## ordered Sr0.5Ca0.5MoO4 in I-4, no. 82
DFT-PBEsol results
remark: doubtful
hole mass (harmonic mean over directions): 2.260 m_e

## Ti2FePdSb2 in I-42d, at 5 GPa
DFT-HSE06 results
change in volume: -2.991 %

## AlTi2BiO6 in I4mm
WC results
density of states within about 0.2 eV of the Fermi level: 0.306 states/eV per atom
spin polarisation near the Fermi level: 55.47 %
largest spin moment on one atom: 0.852 μB

## MgV2O4 in I4_1/amd, no. 141
DFT-HSE06 results
net moment: 0.00 μB/atom

## VFeCoNi in Pmmm, no. 47, constrained to the VRuCoNi lattice
DFT-PBEsol results
remark: doubtful
net moment: 0.46 μB/atom

## UPTe in I4/mmm, no. 139
MVS results
net moment: 0.60 μB/atom
experimental value: saturation moment per atom = 0.4567 μB (5 K, spontaneous moment from easy-axis magnetisation)

## CrPd3 in I4/mmm, no. 139
SevenNet-l3i5 (machine-learned potential) results
volume: 15.0 Å³/atom

## C20H20F6O4PS12 in P-1, no. 2, ε_[010] = +0.75%, uniaxial
HSE06+D3(BJ) results
density of states within about 0.4 eV of the Fermi level: 0.059 states/eV per atom

## Tl2PuCl6 in P-3m1, no. 164
DFT-r2SCAN results
largest spin moment on one atom: 3.860 μB

## Sr2YBiO2Te3 in Cm, no. 8, ε_biax = -1.2% in the (001) plane
DFT-r2SCAN results
mean electron mass: 0.67 m_e

## ScAu6Zn in P4/mmm, no. 123
DFT-HSE06 results
remark: without LO-TO splitting
top optical phonon: 200 cm-1

## CuSbS in Pmn21
DFT (LDA) results
remark: doubtful: it includes the strain energy of another functional's geometry
energy of formation: -0.14 eV/atom

## CeSn in I4_1/amd, no. 141
DFT-PBEsol results
lowest optical phonon at the zone centre (negative if imaginary): 52.60 cm⁻¹

## Cr3Ir13 in Amm2, no. 38
PET-OMat-S (machine-learned potential) results
lowest optical phonon at the zone centre (negative if imaginary): 82.33 cm⁻¹

## RbBe4As3 in P4/mmm, no. 123, constrained to the CsBe4As3 lattice
DFT-r2SCAN results
elastic constant C33: 62.75 GPa
elastic constant C44: 19.83 GPa
Poisson's ratio (Hill average): 0.205
longitudinal speed of sound in a polycrystal: 4.553 km/s
transverse speed of sound in a polycrystal: 2.774 km/s
elastic Debye temperature: 342.3 K

## ordered K0.25Rb0.75LiTe in I4mm, no. 107, ε_biax = -1% in the (001) plane
WC results
volume: 30.9 Å³/atom

## Mg4La4BiP3O2 in Amm2, no. 38
DFT-HSE06 results
density of states within about 0.4 eV of the Fermi level: 0.371 states/eV per atom

## ordered In0.6Al0.4Sb0.6As0.4 in Cm, no. 8, ε_biax = +2% in the (001) plane
DFT-HSE06 results
longest distance from In to its first shell of neighbours: 2.852 Å
strain normal to the (001) plane: -1.612 %

## KBaP in F-43m, no. 216
GW (G0W0 from r²SCAN) results
calculated smallest direct gap: 2.270 eV

## TaVIr10 in Imm2, no. 44
PET-OMat-S (machine-learned potential) results
volume: 14.6 Å³/atom

## LaCuO3 in Pm-3m, at 4 GPa
DFT-PBEsol results
calculated band gap: 0.00 eV

## PdNi6Au3Sn2 in P-3m1, no. 164
SevenNet-0 (machine-learned potential) results
remark: without LO-TO splitting
top optical phonon: 190 cm-1

## MoRh3Al2 in P4/mmm, no. 123, +1.5% uniaxial deformation along [001], cell otherwise fixed
DFT-r2SCAN results
calculated band gap: 0.00 eV

## α-O, relaxed from C2/m
optB86b-vdW results
volume: 17.0 Å³/atom